Calculated properties

SnGe5Si2 (P3m1, trigonal) | PBEsol | computed VBM–CBM gap 0.00 eV
CrMo2Co6Zn3 (Cmmm), on the lattice of CrMo2Ir6Zn3 | vdW-DF | computed VBM–CBM gap 0.00 eV
SnAgPd2 (P4/mmm, tetragonal), keeping the Au2AgSn lattice | r²SCAN | DOS near E_F (about ±0.2 eV) 0.378 states/eV per atom
ScGd3O (Pm-3m, cubic), external pressure of 6 GPa | AM05+U (remark: not the ground state) | DOS near E_F (about ±0.2 eV) 0.836 states/eV per atom | DOS spin polarization near E_F -16.76 % | largest local spin magnetic moment μ_spin 6.993 μB
Zr2As2S (I4/mmm, tetragonal) | PBEsol (remark: doubtful: the cell is unstable against strain in DFT) | second-order elastic constant C11 57.33 GPa | second-order elastic constant C12 131.8 GPa | second-order elastic constant C13 39.26 GPa | second-order elastic constant C33 47.82 GPa | second-order elastic constant C44 9.21 GPa
CoMnSrP2 (I-4m2, tetragonal) | r²SCAN | volume per atom 16.5 Å3/atom
Mg3BN3 (P63/m) | LDA | ΔE_f -1.12 eV per atom
Ru2TiY (P4/mmm, tetragonal) | r²SCAN+D3(BJ) | volume per atom 16.6 Å3/atom
Hg3SSe2 (P3m1) | GAM (remark: without LO-TO splitting) | maximum zone-center phonon frequency (no LO-TO splitting) 234 cm-1
CdZnBe2Se4 (Pm, monoclinic) | optPBE-vdW | volume per atom 21.8 Å3/atom
NaKCs2OI2 (Immm, orthorhombic), biaxial ε_∥ = -2.4%, (001) plane | r²SCAN | volume per atom 36.6 Å3/atom
Ag4SrSb2 (R-3m, rhombohedral) | HSE06 | volume per atom 23.8 Å3/atom [measured: volume 23.19 Å³/atom (295 K, diffraction)]
Ba2ZnWO6 (Fm-3m), +3.6% biaxial strain in the (110) plane, other dimensions held | r²SCAN | softest optical mode frequency at q = 0 (negative if unstable) -38.95 cm-1
1T-hafnium(IV) sulfide, uniaxial strain ε = +1.2% along [1-100] | r²SCAN+D3(BJ) | volume per atom 22.4 Å3/atom
SnTi2Se6 (R-3) | rev-vdW-DF2 | volume per atom 23.8 Å3/atom
Be3Fe (P4/mmm, tetragonal), uniaxial strain ε = -0.8% along [110] | r²SCAN-L (remark: not the ground state; doubtful: it relaxed to a cell whose proportions differ from the given one's by over 8%) | DOS near E_F (about ±0.4 eV) 0.400 states/eV per atom | largest local spin magnetic moment μ_spin 1.477 μB | strain energy 0.345 meV atom⁻¹ | uniaxial tensile stress (negative in compression) -1.365 GPa
Ag4TiGeS6 (P1) | r²SCAN0 | computed VBM–CBM gap 2.87 eV
SnHgAg2Se4 (I-42m, tetragonal) | r²SCAN | max. Γ phonon freq. (computed cell) 225.5 cm-1
CaTiF6 (calcium fluorotitanate) (Fm-3m, cubic), uniaxial strain ε = +2% along [110] | r²SCAN (remark: without LO-TO splitting) | maximum zone-center phonon frequency (no LO-TO splitting) 652 cm-1
Ba5P4 (Cmce, orthorhombic), biaxial ε_∥ = -1.5%, (001) plane | vdW-DF2 | volume per atom 34.4 Å3/atom [measured: unstrained Ba5P4 (Pnma): volume 32.10 Å³/atom (diffraction)]
ZnMgGe2O6 (C2/c, monoclinic) | r²SCAN+D3(BJ) (remark: doubtful: it includes the strain energy of another functional's geometry) | ΔH_mix relative to MgGeO3 (C2/c) and ZnGeO3 (C2/c) -2.398 meV atom⁻¹
GaRhV (I4mm, tetragonal) | MACE-MPA-0 (machine-learned potential) | volume per atom 14.0 Å3/atom
SnPb2Mg2S5 (R3m, rhombohedral), external pressure of 1 GPa | PBEsol | volume per atom 21.7 Å3/atom
MnPtNi2 (P4/mmm) | SCAN (remark: doubtful: it includes the strain energy of another functional's geometry) | ΔE_f -0.43 eV per atom